First-principles data

Compound & Space group & measured & Functional & Remark & Volume [Å³/atom] \\
\hline
Zn2MoO4(TeO3) & P21 & volume = 14.14 Å³/atom (293 K, diffraction) & PBE+D3 & D3 may have made this false & 14.3 \\
Ca3Cr2Si3O12 & Ia-3d & volume = 10.79 Å³/atom (diffraction) & MS2 & - & 10.8 \\